Nb$_6$HfC$_2$N$_5$ (#44), pressure: 16 GPa / r2SCAN+D3(BJ) / calculated bandgap 0.00 eV
gallium orthovanadate (#63), uniaxially strained by -0.75% along [100] / DD-RSH-CAM / calculated bandgap 6.40 eV
SrGeS$_2$ (#123) / M06-SX / calculated bandgap 1.54 eV
MnCa$_2$Se$_3$ (#63), AFM, alternating (001) planes / LDA / calculated bandgap 0.91 eV
ordered Cd$_{0.125}$Mg$_{0.875}$S$_{0.75}$Se$_{0.25}$ (#156), +2% biaxial strain parallel to (0001) / HSEsol / calculated bandgap 3.26 eV
B1 yttrium(III) nitride, +3.38% shear, axes [001] and [110] / r2SCAN / calculated bandgap 0.50 eV [measured: unstrained YN (Fm-3m): band gap 1.5 eV]
ThCr2Si2-type Pd$_2$BaAs$_2$ / PBEsol+DMFT / calculated bandgap 0.00 eV [measured: band gap 0 eV (a metal, no gap)]
PdY (#62) / PBEsol / calculated bandgap 0.00 eV
InBiCu$_2$Se$_4$ (#121) / PBE0 / calculated bandgap 1.94 eV
body-centered cubic vanadium metal, uniaxially strained by +0.75% along [111] / HISS / calculated bandgap 0.00 eV [measured: unstrained V (Im-3m): band gap 0 eV (a metal, no gap)]
HfCs$_2$ClBr$_5$ (#107) / rev-vdW-DF2 / calculated bandgap 3.09 eV
Nb$_2$S$_5$ (#51) / PBEsol / calculated bandgap 0.00 eV
CeAg2N2 (P-3m1), (0001)-plane biaxial strain: +2.4%, cell clamped out of plane / optB88-vdW / calculated bandgap 0.00 eV
SnGdO (#129) / HSE06 / calculated bandgap 0.00 eV
BaAlBr6 (Fm-3m) / AM05 / calculated bandgap 0.00 eV
SnCd$_6$SiNF (#216), cell parameters taken from Ca$_6$SnSiNF / HSE06 / calculated bandgap 0.00 eV
Ge$_2$Sb$_2$Se$_5$ (#8), uniaxially strained by +1% along [100] / HSE06 (remark: doubtful: the cells may differ in a second way, such as a distortion that only some of them made, so their differences needn't come from the stated change) / calculated bandgap 0.31 eV
In$_2$Ir$_2$La (#139) / PBEsol / calculated bandgap 0.00 eV
Pt$_4$S (#114) / HISS / calculated bandgap 0.00 eV
CoPS (Pca21) / PBE0 / calculated bandgap 2.77 eV [measured: CoPS (pyrite-type derivative, tetragonal): band gap 0.4 eV (298 K)]
Co4ZnIn3 (P4/mmm) / HSE06 / calculated bandgap 0.00 eV
C$_{20}$H$_{10}$N$_4$O$_2$ (#2) / HSE06+D3(BJ) / calculated bandgap 1.82 eV
MnMo7 (P4/mmm), +1.6% biaxial strain in the (100) plane / WC / calculated bandgap 0.00 eV
BaInVF6 (P3m1), spins 120° spiral / WC (remark: doubtful: the cell may not be fully relaxed) / calculated bandgap 0.16 eV
Sr$_4$PBiSe (#107) / PBE0 / calculated bandgap 1.32 eV
C$_{16}$H$_{12}$Te$_2$ (#4) / r2SCANh / calculated bandgap 2.77 eV
Gd$_2$BaSe$_3$ (#12), +1.6% biaxial strain parallel to (100) / HSE06 / calculated bandgap 0.00 eV
ordered Cd$_{0.8}$Zn$_{0.2}$S$_{0.2}$Te$_{0.2}$Se$_{0.6}$ (#5), +2.4% strain along the [010] axis, no transverse cell relaxation / r2SCAN / calculated bandgap 0.95 eV
Ta2RuPt (Cmmm), +0.8% uniaxial strain along [001] / PBEsol+DMFT / calculated bandgap 0.00 eV
SnCa$_6$SiNF (#216) / HISS / calculated bandgap 0.86 eV
C$_{10}$H$_{18}$Br$_2$N$_4$Te$_2$Sn (#2) / DD-r2SCANH / calculated bandgap 4.50 eV
Ga$_2$Pb$_2$O$_5$ (#71) / PBEsol / calculated bandgap 1.75 eV